DFT results

Ta5W4Ru [P4/mmm] was studied in SevenNet-0 (machine-learned potential) (remark: without LO-TO splitting), where its highest optical phonon frequency at Γ equals 151 cm⁻¹.

Within GGA-PBEsol, Fe_Co (site 5 of 5) in Ru2Rh3Co5 [P3m1] (20% Fe-doped) (remark: doubtful) is found to have a density of states N(E) averaged over approximately EF ± 0.4 eV of 1.190 states/eV per atom, a DOS spin polarization near EF of -13.38 %, a net spin magnetization integrated over the cell of 6.603 μ_B and a maximum local spin moment of 1.776 μ_B.

TiNbSi4 [C2/m] was studied in HSEsol, where its calculated band gap equals 0.00 eV.

AuCu4 [Immm] was studied in r²SCAN, where its density of states N(E) averaged over approximately EF ± 0.2 eV equals 0.282 states/eV per atom.

Fe4CoNiSn6 [Immm] was studied in r²SCAN (remark: doubtful), where its transverse elastic wave velocity in the polycrystal equals 2.301 km/s and its θD^el equals 291.0 K.

Within GGA-PBEsol, RbGdTe4 [P4/nbm] is found to have a calculated band gap of 0.00 eV.

Within r²SCAN, V_Ba^0 in BaSn2F5I [Pmma] (36 atoms/cell) (remark: doubtful: the moment doesn't fit the electron count, so bands are partly filled on this k-mesh) is found to have a net spin magnetization integrated over the cell of 1.332 μ_B and a maximum local spin moment of 0.256 μ_B.

Ag4Si [Cc] was studied in GGA-PBEsol, where its density of states N(E) averaged over approximately EF ± 0.4 eV equals 0.146 states/eV per atom.

Within r²SCAN, Sr2Mn4SiGe3 [Amm2] is found to have a density of states N(E) averaged over approximately EF ± 0.4 eV of 0.396 states/eV per atom, a DOS spin polarization near EF of -0.58 %, an arithmetic mean of the Voigt and Reuss shear moduli of 48.24 GPa, a VRH Young's modulus of 114.6 GPa, a maximum local spin moment of 3.989 μ_B and a mixing energy relative to SrMn2Ge2 and SrMn2Si2 in the I4/mmm structure of 0.944 meV atom⁻¹.

Within r²SCAN, NiS2 [Pnnm] is found to have a mean atomic volume of 14.9 Å^3/atom. In the lab, NiS2 (Pa-3) shows a volume of 15.24 Å³/atom (135 K, diffraction).

FeCo2Pd2 [P-1] was studied in GGA-PBEsol, where its magnetization M equals 1.37 μ_B/atom.

Within HSE, Ba6Ni5O15 [R32] is found to have a calculated largest energy gap near the Fermi level of 2.463 eV, a calculated energy of the lowest unoccupied state relative to the highest occupied state of 2.463 eV and a maximum local spin moment of 1.698 μ_B.

Co substituting for Te (4-fold site) in Ga2Te5 [I4/m] (1 in 20) was studied in GGA-PBEsol, where its net spin magnetization integrated over the cell equals 1 μ_B and its maximum local spin moment equals 1.121 μ_B.

BaGa [I4/mmm] was studied in r2SCAN+SOC, where its density of states N(E) averaged over approximately EF ± 0.4 eV equals 0.703 states/eV per atom.

Within r²SCAN, Ge_Pb (site 1 of 3) in MgPb3Sn2S6 [P3m1] (1-in-9 replacement) is found to have a unit-cell edge length a of 4.078 Å, a unit-cell parameter c of 20.45 Å, a mean dopant–neighbour distance over the 6 closest atoms of 2.880 Å and an atomic volume change ΔΩ/Ω0 of 0.257 %.

Within TASK, P substituting for O (site 1 of 3) in Mg5ZnO6 [P-4m2] (1 in 12) is found to have a calculated energy of the lowest unoccupied state relative to the highest occupied state of 0.952 eV.